Simulation summary

Formula; Space group; lab value; Functional; Result
trigonal Ca₂Au₆In; P3̄m1, no. 164; -; DFT-r2SCAN; "electric field gradient (EFG) V_zz at calcium nuclei -0.82 ×10²¹ V/m²; electric field gradient asymmetry η at the calcium nucleus 0.00; absolute value of the nuclear quadrupole coupling constant of calcium 0.811 MHz; max. NQR freq. (Ca) 0.174 MHz; electric field gradient (EFG) V_zz at indium nuclei -2.45 ×10²¹ V/m²; electric field gradient asymmetry η at the indium nucleus 0.00"
tetragonal Y₂Ni₄RuGa₃; P4̄m2, no. 115; -; DFT-r2SCAN; computed band gap 0.00 eV
hexagonal YHf; P6̄m2, no. 187; -; DFT-r2SCAN; "mean net atomic charge of Y from Bader analysis 0.96 e; mean net atomic charge of Hf from Bader analysis -0.96 e"
YSc2As; Cmcm; -; DFT-r2SCAN; "Y 4d partial density of states at the Fermi level per eV per Y atom 0.64; Sc 3d partial density of states at the Fermi level per eV per Sc atom 1.02; As 4s partial density of states at the Fermi level per eV per As atom 0.008; As 4p partial density of states at the Fermi level per eV per As atom 0.076"
cubic MgPtAuIn; F4̄3m, no. 216; -; DFT-r2SCAN; "L* (CIELAB colour) 86; a* -6; color parameter b* -2; CIELAB chroma 7"
orthorhombic Ti₄NbCo₃; Pmmm, no. 47; -; DFT-r2SCAN; "L* (CIELAB colour) 80; a* 1; color parameter b* 1; CIELAB chroma 1"
monoclinic Ba₅Nb₂O₉(O₂); C2/c, no. 15; -; DFT-r2SCAN; "Pugh ratio (K/G) 2.15; speed of sound (longitudinal) 4.75 km/s; speed of sound (transverse waves) 2.54 km/s; average speed of sound 2.84 km/s; Debye temperature 334 K; lower limit of lattice thermal conductivity 0.85 W m⁻¹ K⁻¹"
orthorhombic potassium tetrabromoindate; Pnna, no. 52; volume 35.49 Å³/atom (diffraction); r2SCAN+rVV10; atomic volume 34.5 A^3/atom
rhombohedral Ce₅Fe₂B₆; R3̄m, no. 166; -; DFT-r2SCAN; average imaginary part of the interband relative permittivity (800–2500 nm) 40
MgInPuCl6; P-31c; -; r2SCAN+rVV10; "absolute value of the spin moment μ_S at the Pu site (SOC included) 4.55 μB; total spin moment (SOC included) 4.86 μB per formula unit"
monoclinic CsBaNbS₄; P2₁/m, no. 11; -; r2SCAN+rVV10; "Nb–S nearest-neighbor distance 2.27 angstrom; Ba–S nearest-neighbor distance 3.17 angstrom; Cs–S nearest-neighbor distance 3.58 angstrom"
hexagonal La₅RuSn₃; P6₃/mcm, no. 193; -; DFT-r2SCAN; "Sn 5s orbital occupancy per atom 1.4; normalized first moment of the occupied Sn 5s projected density of states about E_F -6.75 eV; Sn 5p orbital occupancy per atom 3.0; normalized first moment of the occupied Sn 5p projected density of states about E_F -1.39 eV"
trigonal ordered Rb₁.₅Na₀.₅WO₄; P3̄m1, no. 164; -; DFT-r2SCAN; ΔE(VB1–VB2) 0.00 eV
tetragonal Li₂CeNiO₄; I4̄m2, no. 119; -; r2SCAN+U; "hole effective mass in the ab plane 2.8 m_0; hole effective mass along the c axis 0.90 m_0"
Sr3Se2I2; C2/m; -; r2SCAN+rVV10; "electric field gradient (EFG) V_zz at selenium nuclei -1.10 ×10²¹ V/m²; electric field gradient asymmetry η at the selenium nucleus 0.22; electric field gradient (EFG) V_zz at iodine nuclei 7.61 ×10²¹ V/m²; electric field gradient asymmetry η at the iodine nucleus 0.66; absolute value of the nuclear quadrupole coupling constant of iodine 127 MHz; max. NQR freq. (I) 35.4 MHz"
triclinic C₂₂H₃₀N₁₂O₈Zn; P1̄, no. 2; -; r2SCAN+rVV10; "N 2p orbital occupancy per atom 3.4; centroid of the occupied N 2p PDOS (E_VBM = 0) -4.47 eV; H 1s orbital occupancy per atom 0.6; centroid of the occupied H 1s PDOS (E_VBM = 0) -5.72 eV"
RhHg2; P4/mmm; -; DFT-r2SCAN; maximum ρλ over the transport axes 18.7 ×10⁻¹⁶ Ω m²
Ca2AgAu2; P4/mbm; -; DFT-r2SCAN; ΔH_f -0.67 eV per atom
tetragonal Sc₃Ru₂Al; P4/mmm, no. 123; -; DFT-r2SCAN; "Sc–Ru nearest-neighbor distance 2.72 angstrom; Sc–Al nearest-neighbor distance 2.95 angstrom"
Rb3MnBr7; P4/mbm; -; r2SCAN+U+rVV10; computed direct gap E_g^dir 0.51 eV
monoclinic HgPuO₄; P2₁/c, no. 14; -; DFT-r2SCAN; "Pu–O nearest-neighbor distance 1.86 angstrom; Hg–O nearest-neighbor distance 2.01 angstrom"
DyCo3B2; P6/mmm; -; DFT-r2SCAN; total mag. moment w/o 4f contribution 0.00 μB per formula unit
orthorhombic Ru₅Ir₃; Cmmm, no. 65; -; DFT-r2SCAN; atomic volume 13.8 A^3/atom
tetragonal La₃CoBi; I4/mcm, no. 140; -; r2SCAN+rVV10; "interband contribution to ε_2 at 0.5 eV 54; interband contribution to ε_2 at 0.75 eV 30; interband contribution to ε_2 at 1 eV 34; interband contribution to ε_2 at 1.25 eV 30; interband contribution to ε_2 at 1.5 eV 17; interband contribution to ε_2 at 2 eV 13"